In the lab, Ni (Fm-3m) shows a volume of 10.94 Å³/atom (293 K, diffraction). Calculations on body-centered cubic Ni with SCAN yield a volume per atom of 11 Å³/atom.
Calculations on HfTiN (#65) with MACE-MPA-0 (machine-learned potential) yield a volume per atom of 14 Å³/atom.
In the lab, GeO2 (P3121) shows a volume of 13.53 Å³/atom (diffraction). Calculations on alpha-quartz GeO2 (P3121) with MACE-MPA-0 (machine-learned potential) yield a volume per atom of 14 Å³/atom.
Experimentally, ZnAl2S4 (Fd-3m) has a volume of 17.88 Å³/atom (diffraction). With PBE+D3, we obtain for ZnAl<sub>2</sub>S<sub>4</sub> (#82) a volume per atom of 21 Å³/atom.
With DFT-PBEsol, we obtain for Au2Ni2Pd2InGe (P3m1) (at 6 GPa) a volume per atom of 15 Å³/atom.
With PET-OMat-S (machine-learned potential), we obtain for ordered In<sub>0.5</sub>Al<sub>0.5</sub>B<sub>2</sub>N<sub>3</sub> (#156) a volume per atom of 8 Å³/atom.
Calculations on HfWAlC (#187) (under an applied pressure of 4 GPa) with DFT-PBEsol yield a volume per atom of 14 Å³/atom.
Measurements on TaC (Fm-3m) find a volume of 11.04 Å³/atom (diffraction). With DFT-PBEsol, we obtain for TaC (F-43m) a volume per atom of 14 Å³/atom.
Measurements on GeBr4 (P21/c) find a volume of 34.68 Å³/atom (93 K, diffraction). With rev-vdW-DF2, we obtain for beta-GeBr<sub>4</sub> a volume per atom of 34 Å³/atom.
With DFT-PBEsol, we obtain for Co<sub>2</sub>Ni<sub>3</sub>Si<sub>10</sub> (#139) (ε<sub>biax</sub> = -2.25% in the (001) plane) a volume per atom of 12 Å³/atom.
Experiment gives unstrained NaCl (Fm-3m) a volume of 22.43 Å³/atom (298 K, diffraction). With PET-OMat-S (machine-learned potential), we obtain for rock-salt NaCl (#225) (uniaxial strain ε = -1.5% along [111]) a volume per atom of 23 Å³/atom.
Experiment gives CuInO2 (R-3m) a volume of 13.60 Å³/atom (diffraction). With SevenNet-0 (machine-learned potential), we obtain for delafossite CuInO<sub>2</sub> a volume per atom of 14 Å³/atom.
Calculations on ordered In<sub>0.5</sub>Ga<sub>0.5</sub>P<sub>0.5</sub>Sb<sub>0.5</sub> (#160) with PBE+D3(BJ) yield a volume per atom of 27 Å³/atom.
Calculations on ordered AlP<sub>0.25</sub>As<sub>0.75</sub> (#7) with DFT-PBEsol yield a volume per atom of 22 Å³/atom.
Calculations on Ta<sub>2</sub>ReMoP<sub>4</sub> (#25) with DFT-PBEsol yield a volume per atom of 15 Å³/atom.
Calculations on monoclinic Cs₂LaTe₆YZn₂ (C2/m) with DFT-PBE yield a volume per atom of 39 Å³/atom.
Calculations on ordered In<sub>0.75</sub>Al<sub>0.25</sub>N (#6) with DFT-PBEsol yield a volume per atom of 14 Å³/atom.
With DFT (LDA), we obtain for Hf<sub>3</sub>SnO<sub>8</sub> (#115) a volume per atom of 11 Å³/atom.
With PET-MAD-S 1.6 (machine-learned potential), we obtain for Mo<sub>3</sub>IrCuAl<sub>3</sub> (#156) (ε<sub>biax</sub> = -1% in the (0001) plane) a volume per atom of 15 Å³/atom.
With Tersoff (force field), we obtain for Si<sub>11</sub>C (#6) (ε<sub>biax</sub> = -0.5% in the (001) plane) a volume per atom of 18 Å³/atom.
Measurements on unstrained Al2O3 (R-3c) find a volume of 8.47 Å³/atom (diffraction). Calculations on alpha-Al<sub>2</sub>O<sub>3</sub> (ε<sub>biax</sub> = -1.2% in the (0001) plane) with rigid-ion Morse (force field) yield a volume per atom of 8 Å³/atom.
With DFT-PBEsol, we obtain for Cd5HgSe6 (P-3m1) a volume per atom of 22 Å³/atom.
Calculations on AsCuS<sub>2</sub> (#156) with SCAN yield a volume per atom of 18 Å³/atom.
Calculations on Rb<sub>4</sub>FeSbCl<sub>12</sub> (#123) with MACE-MPA-0 (machine-learned potential) yield a volume per atom of 31 Å³/atom.